When YLiSe$_2$ (space group R$\bar{3}$m) is calculated with r2SCAN+rVV10, the calculated smallest direct band-gap energy E$_g$,dir is 3.09 eV.
When WCdPb$_2$O$_6$ (space group R3) is calculated with HSE06, the calculated smallest direct band-gap energy E$_g$,dir is 3.72 eV.
When MgCaSi (space group F$\bar{4}$3m) is calculated with r²SCAN, the calculated smallest direct band-gap energy E$_g$,dir is 1.42 eV. Experimentally, MgCaSi (Pnma) has a band gap of 0.26 eV (photoemission).
We ran HSE06 on Nb$_2$Sn$_2$O$_7$ pyrochlore and found that its calculated smallest direct band-gap energy E$_g$,dir is 1.80 eV and its calculated energy gap including spin-orbit interaction is 1.56 eV. Measurements on it find a band gap of 2.22 eV (pyrochlore, cubic, powder, UV-vis diffuse reflectance).
We ran HSE06 on NaRbSO$_3$ (space group P$\bar{3}$m1) and found that its calculated smallest direct band-gap energy E$_g$,dir is 6.37 eV.
We ran HSE06 on SnSO4 (space group P21/m) and found that its calculated smallest direct band-gap energy E$_g$,dir is 5.38 eV.
When braggite Pt$_3$PdS$_4$ is calculated with r²SCAN, the calculated smallest direct band-gap energy E$_g$,dir is 0.51 eV.
When NbBO$_4$ (space group I$\bar{4}$) is calculated with r²SCAN, the calculated smallest direct band-gap energy E$_g$,dir is 5.09 eV.
When Mo$_2$K$_2$O$_7$ (space group P$\bar{1}$) is calculated with HSE06, the calculated smallest direct band-gap energy E$_g$,dir is 4.87 eV.
We ran HSE06 on LuAgTe$_2$ (space group R$\bar{3}$m) and found that its calculated smallest direct band-gap energy E$_g$,dir is 2.55 eV.
When BeAs$_2$ (space group I4$_1$/amd) is calculated with HSE06, the calculated smallest direct band-gap energy E$_g$,dir is 0.21 eV.
We ran HSE06 on InK$_2$RbP$_2$ (space group Ibam) and found that its calculated smallest direct band-gap energy E$_g$,dir is 1.42 eV.
We ran HSE06 on TeCl (space group R$\bar{3}$m) and found that its calculated smallest direct band-gap energy E$_g$,dir is 1.38 eV.
When YLuBr$_3$Cl$_3$ (space group R3) is calculated with HSE06, the calculated smallest direct band-gap energy E$_g$,dir is 5.64 eV.
We ran HSE06 on Ga$_4$BiAsTe$_4$ (space group P3m1) and found that its calculated smallest direct band-gap energy E$_g$,dir is 0.72 eV.
When NbMg$_2$N$_3$ (space group Cc) is calculated with HSE06, the calculated smallest direct band-gap energy E$_g$,dir is 2.61 eV.